compound & symmetry & system & method & remark & result & experiment \\
\hline
RbCo3O6 & C2/m & - & HSE06 with independent particles, at long wavelengths & - & static-limit birefringence Δn(0) at the HSE06 independent-particle level 0.462; independent-particle refractive index n(λ → ∞) from the HSE06 band structure 2.20 & - \\
KAu3Cd4 & P4/mmm & - & r2SCAN & - & V/N 24.4 A^3/atom & - \\
rhombohedral SbSiTe3 & R-3, No. 148 & - & perturbation theory (r2SCAN) & - & ε∞ used in AMSET 15.6 & - \\
Mn4FeAl5 & P4/mmm & (105) surface & r2SCAN & - & specific surface energy 1.57 J/m^2 & - \\
cubic ZnS & F-43m, No. 216 & temperature: 300 & Boltzmann equation in PET-MAD, on a structure that the potential relaxed and DFT didn't & - & off-diagonal fraction κOD/κL at room temperature (phonon Boltzmann transport, MLFF) 1.15 %; four-phonon scattering fraction for heat-carrying phonons at room temperature (BTE, MLIP) 22.9 %; phonon mean free path at 50% cumulative lattice thermal conductivity at room temperature (BTE, machine-learning potential) 441.6 nm; BTE-calculated a-axis lattice thermal conductivity κL at room temperature using a machine learning potential (MLP) 44.97 W/m-K; κL along b at room temperature (BTE, MLIP) 44.97 W/m-K; c-axis lattice thermal conductivity at room temperature from the Boltzmann transport equation with a machine-learned potential 44.97 W/m-K & thermal conductivity 27.2 W/(m K) (298 K, multispectral-grade CVD), thermal conductivity 0.26 W/(cm K), or 26 W/(m K) (zincblende, 300 K) \\
La2ThSe5 & Pnma & - & r2SCAN & - & V/N 27.6 A^3/atom & - \\
AlSiTe & R-3m & temperature: 300 & Boltzmann equation in PET-MAD, on a structure that the potential relaxed and DFT didn't & - & mean phonon thermal conductivity κph at room temperature from the Peierls-Boltzmann equation with a learned interatomic potential 25.49 W/m-K; BTE-calculated κ_latt in the direction of easiest heat flow at room temperature (ML interatomic potential) 36.83 W/m-K; LTC in the most thermally resistive direction at room temperature from the phonon Boltzmann equation with MLIP force constants 2.82 W/m-K; anisotropy factor κ_lat(max)/κ_lat(min) at room temperature from the BTE with MLIP force constants 13.08; mean lattice contribution to the thermal conductivity at room temperature with all elements monoisotopic (Boltzmann equation, machine-learnt potential) 28.84 W/m-K; mean relative phonon linewidth at room temperature (BTE, machine-learning potential) 0.45 % & - \\
Mn3Pd7 & C2/m & (110) surface & r2SCAN+rVV10 & - & work function Φ 4.70 eV & - \\
orthorhombic Ca2ZnP2 & Cmc21, No. 36 & - & HSE06 & - & calculated smallest valence-to-conduction band separation at the same k-point 2.00 eV & - \\
monoclinic Li5Mg2Ag5(2 0 1) surface & C2/m, No. 12 & - & r2SCAN & - & specific surface energy 0.71 J/m^2 & - \\
Cu2CdO4 & I41/a & - & Boltzmann equation in the hybrid HSE06 & - & coherence fraction κC/κL at room temperature (HSE06, BTE) 5.44 %; κL,max/κL,min at room temperature (HSE06, BTE) 1.46; lattice thermal conductivity along the least conductive direction at room temperature (BTE, HSE06) 6.14 W/m-K; mean relative phonon linewidth at room temperature (BTE, HSE06) 1.58 %; average lattice thermal conductivity at room temperature (HSE06) 7.07 W/m-K & - \\
hexagonal Sc6Ni2Si & P-62m, No. 189 & - & r2SCAN, for the best-conducting or the mean polarisation & above a zero of ε1 at 0.32 eV that is too damped to count & lowest plasmon energy for the most conductive or the average polarisation 14.19 eV & - \\
monoclinic Ga2Se5 & C2/m, No. 12 & - & HSE06 with spin-orbit coupling & - & difference between the direct and fundamental band gaps (HSE06+SOC) 0.37 eV; decrease in the HSE06 bandgap on including SOC 0.03 eV & - \\
hexagonal Mg2PtGa(0001) surface & P63/mmc, No. 194 & - & r2SCAN & - & specific surface energy 0.87 J/m^2 & - \\
CaZrGe2O7 & C2 & - & DD-r2SCANH with spin-orbit coupling & - & calculated energy gap 7.52 eV & - \\
monoclinic Gd3SbO3(1 0 0) surface & C2/m, No. 12 & - & r2SCAN & - & specific surface energy 0.75 J/m^2 & - \\
Zn2SiTe4 & I-42m & - & r2SCAN & - & lattice thermal conductivity along the most conductive direction at room temperature (BTE, r2SCAN) 6.95 W/m-K & - \\
monoclinic BaIn2P2 & P21/m, No. 11 & - & r2SCAN & - & V/N 27.8 A^3/atom & volume 26.92 Å³/atom (90 K, diffraction) \\
brownmillerite Sr2In2O5 & Ima2 & - & r2SCANh, of the electrons alone, at long wavelengths & - & optical birefringence 0.033; refractive index n 1.911 & - \\
tetragonal PrY3Zn2 & P4/mmm, No. 123 & - & r2SCAN & 4f moments left out & magnetic moment per atom 0.00 μB per atom & - \\
InTe & R3m & - & r2SCAN & - & ion-clamped dielectric constant (r²SCAN) 9.16 & - \\
Pm2Se3 & Pnma & - & r2SCAN & - & density 6.63 g/cc; ΔE vs. competing phases -83 meV/atom & - \\
rhombohedral CaLa3Ir8 & R3m, No. 160 & - & r2SCAN & - & magnetic moment per atom 0.00 μB per atom & - \\
orthorhombic Ba3Cu3Si2 & Cmcm, No. 63 & - & rev-vdW-DF2 & - & density 5.19 g/cc; ΔE vs. competing phases 61 meV/atom; DOS(EF) 0.67 per eV per atom & - \\